Q: What does PBEsol give for AuAsO2 (space group P2_1/m, #11)?
A: The mean high-frequency relative permittivity is 8.205 and the directionally averaged long-wavelength refractive index is 2.864.

Q: What does rigid-ion Morse (force field) give for 2H-CuScO2 (under uniaxial strain of -2% in the [0001] direction)?
A: The atomic volume is 12.6 A^3/atom.
In experiments on unstrained CuScO2 (P63/mmc), the volume is 12.79 Å³/atom (300 K, diffraction).

Q: What does DD-RSH-CAM give for zinc-blende AlSb (pressure: 2 GPa)?
A: The calculated minimum direct band gap is 2.308 eV.
As measured, AlSb (zincblende, F-43m) at ambient pressure has a smallest direct gap of 2.22 eV (298 K, electroreflectance).

Q: What does PBEsol give for Ga2MgS3Se (space group P1, #1) (remark: without LO-TO splitting)?
A: The ω_max(Γ) is 356 cm-1.